Simulation summary

- tetragonal MoB2 (molybdenum diboride) in No. 141: PBEsol (remark: without LO-TO splitting) top zone-centre optical mode 796 cm-1
- rhombohedral Cd2Mg3S3Se2 in No. 160: LDA (remark: without LO-TO splitting) top zone-centre optical mode 370 cm-1
- monoclinic MgZn5SSe5 in No. 8: SevenNet-0 (machine-learned potential) (remark: without LO-TO splitting) top zone-centre optical mode 319 cm-1
- hexagonal HfSe in No. 194: PBEsol (remark: without LO-TO splitting) top zone-centre optical mode 206 cm-1
- rhombohedral Cd2HgZn2S5 in No. 160: PET-OMAD-S+D3(BJ) (machine-learned potential) (remark: without LO-TO splitting) top zone-centre optical mode 345 cm-1
- triclinic RhO2F6 in No. 2, at 2 GPa: r2SCAN+D3(BJ) (remark: without LO-TO splitting) top zone-centre optical mode 1653 cm-1
- orthorhombic Cu2HgSnSe2Te2 in No. 42, +0.5% uniaxial strain along [010]: PBEsol (remark: without LO-TO splitting) top zone-centre optical mode 203 cm-1
- hexagonal BaO (baria) in No. 186, on the lattice of PbO: LDA (remark: without LO-TO splitting) top zone-centre optical mode 432 cm-1; vs observed: unstrained BaO (Fm-3m): highest zone-centre phonon = 146 cm⁻¹ (infrared TO mode)